First-principles data

SnPtS<sub>4</sub> (space group #12), 2D sheet, 1 layer thick by DFT (LDA) (remark: doubtful: it includes the strain energy of another functional's geometry) => energy of formation -0.5 eV/atom
C15 YIr2 (space group Fd-3m), neutral Ir-on-Y antisite, 24-atom cell, Ir-rich by DFT-PBEsol => defect formation energy 1.4 eV
rock salt BaS (110), 9.1 Å thick by DFT-PBEsol => electron affinity 1.9 eV; vs measured: BaS (cubic, Fm-3m): electron affinity = 0.84 eV (800 K)
Cd<sub>6</sub>SSe<sub>5</sub> (space group #146), point defect Sb<sub>Cd</sub> (site 1 of 4), 1/12 substitution by DFT-r2SCAN => substitution energy 2.7 eV
NbSiAs (100) (space group #129), 7.0 Å thick by DFT-r2SCAN => density of states within about 0.2 eV of the Fermi level 0.524 states/eV per atom
Y<sub>2</sub>Al<sub>3</sub>SnSi (space group #8), point defect In<sub>Sn</sub>, 1/4 substitution by DFT-PBEsol => density of states within about 0.4 eV of the Fermi level 0.326 states/eV per atom
orthorhombic Sr<sub>2</sub>Si (010), 10.3 Å thick by HSEsol => computed band gap 0.4 eV
HfO<sub>2</sub> (100) (space group #29), 7.8 Å thick by SCAN => ionization energy 7.5 eV
ScInO<sub>3</sub> (space group #161), point defect Ti<sub>In</sub>, 1/8 substitution by DFT-PBEsol => lattice constant a 5.397 Å, lattice constant c 14.38 Å, mean distance from the doped site to its 6 nearest neighbours 2.034 Å, change in volume per atom -0.841 %
LiCuH<sub>2</sub> (110) (space group #122), 7.5 Å thick by PBE+D3(BJ) (remark: doubtful: it includes the strain energy of another functional's geometry) => surface energy 0.9 J/m2
AgBS<sub>2</sub> (space group #122), point defect Pb<sub>Ag</sub>, with 25% lead by PBEsol+D3 => computed widest gap near the Fermi level 0.740 eV, computed gap between filled and empty levels 0.000 eV
C40 NbSi2 (space group P6422), (0001) surface, 13.1 Å film by revPBE (remark: doubtful: it includes the strain energy of another functional's geometry) => surface energy 2.1 J/m2
SrCuP (space group #194) by DFT-PBEsol => lattice constant a 4.059 Å, lattice constant c 8.433 Å; vs measured: a = 4.146, c = 8.376 Å (X-ray diffraction)
ordered Mg<sub>0.25</sub>Zn<sub>0.25</sub>Cd<sub>0.5</sub>O (space group #6) by DFT-r2SCAN => density 5.621 g/cm³, mean distance to the nearest neighbour 2.026 Å, lattice constant a 5.481 Å, lattice constant b 3.397 Å, lattice constant c 6.005 Å, β of the conventional cell 90.12 °
ordered Ge<sub>0.3</sub>Si<sub>0.7</sub> (space group #8), point defect Ge<sub>Si</sub><sup>0</sup> (site 7 of 7), silicon-rich, 30 atoms/cell by PBE+rVV10L (remark: doubtful: it includes the strain energy of another functional's geometry) => defect formation energy 0.0 eV
ordered Na<sub>0.75</sub>Li<sub>0.25</sub>H (space group #221) by DFT-r2SCAN => energy of formation -0.3 eV/atom